{"compound": "B2CoIr2Sc", "space_group": "Cccm", "system": "+1% (010) biaxial strain", "method": "BLYP", "calculated band gap [eV]": 0.00}
{"compound": "Cu4Ti3", "space_group": "I4/mmm", "system": "uniaxial strain ε = -1% along [001]", "observed": "unstrained Cu4Ti3 (Cu4Ti3 type, I4/mmm): a = 3.126 Å", "method": "r²SCAN", "length of lattice vector a [Å]": 3.125, "lattice constant c [Å]": 19.58, "volumetric mass density [g/cm³]": 6.909, "mean nearest-neighbour distance [Å]": 2.574, "minimum first-shell distance around Cu [Å]": 2.541, "first-shell Cu bond distance (max.) [Å]": 3.125}
{"compound": "Hg4SSeTe2", "space_group": "I-42m", "system": "uniaxial strain ε = +1.2% along [110]", "method": "GGA-PBEsol", "mean atomic volume [Å^3/atom]": 30.7}
{"compound": "rock-salt lithium hydride", "observed": "volume 8.16 Å³/atom (diffraction)", "method": "LDA", "mean atomic volume [Å^3/atom]": 7.5}
{"compound": "Mg2AuAlTe4", "space_group": "I-42m", "method": "r²SCAN", "mean atomic volume [Å^3/atom]": 31.8}
{"compound": "WRu2Zn", "space_group": "Fm-3m", "system": "at 5 GPa", "method": "vdW-DF3-opt1", "remark": "without LO-TO splitting", "highest Γ-point phonon frequency [cm⁻¹]": 251}
{"compound": "As2Ga3In2Sb3", "space_group": "Imm2", "method": "GGA-PBEsol", "mean atomic volume [Å^3/atom]": 28.4}
{"compound": "Hg7S4Te3", "space_group": "R3m", "method": "GGA-PBEsol", "isotropic shear modulus μ (Hill approximation) [GPa]": 14.80, "isotropic Young's modulus in the Voigt–Reuss–Hill (VRH) scheme [GPa]": 40.35, "C11 [GPa]": 74.09, "C12 [GPa]": 37.23, "C13 [GPa]": 34.63, "C33 [GPa]": 81.88}
{"compound": "PbSiSn8", "space_group": "I-4", "method": "GFN1-xTB (tight binding)", "remark": "without LO-TO splitting", "highest Γ-point phonon frequency [cm⁻¹]": 331}
{"compound": "Zr4GaSi", "space_group": "I422", "method": "MACE-MPA-0 (machine-learned potential)", "C44 [GPa]": 76.71, "Poisson's ratio (Voigt–Reuss–Hill average)": 0.268, "longitudinal acoustic velocity (polycrystalline average) [km/s]": 5.365, "polycrystalline transverse sound velocity [km/s]": 3.020, "Debye temperature ΘD from the average sound velocity [K]": 369.8}
{"compound": "Al3Ir4Mo", "space_group": "P4/mmm", "method": "HSE", "ΔHf [eV/atom]": -0.74}
{"compound": "Ag3W", "space_group": "Pmmm", "method": "HSE", "compression modulus [GPa]": 134}
{"compound": "C2NiY", "space_group": "Amm2", "method": "r²SCAN", "electronic DOS in a window of about ±0.2 eV centered on the Fermi energy [states/eV per atom]": 0.284, "average vF [10⁵ m/s]": 3.889, "isotropic shear modulus μ (Hill approximation) [GPa]": 103.2, "isotropic Young's modulus in the Voigt–Reuss–Hill (VRH) scheme [GPa]": 256.3, "Poisson's ratio (Voigt–Reuss–Hill average)": 0.242, "longitudinal acoustic velocity (polycrystalline average) [km/s]": 7.185}
{"compound": "CaH4Mg3N4", "space_group": "P2", "method": "GGA-PBEsol", "mean atomic volume [Å^3/atom]": 10.4}
{"compound": "F2N2Zn", "space_group": "C2/m", "system": "under 0.5 GPa", "method": "rVV10", "mean atomic volume [Å^3/atom]": 13.8}
{"compound": "Pt2S2Se4Sn", "space_group": "C2", "method": "optB88-vdW", "calculated smallest valence-to-conduction band gap at the same k-point [eV]": 0.563}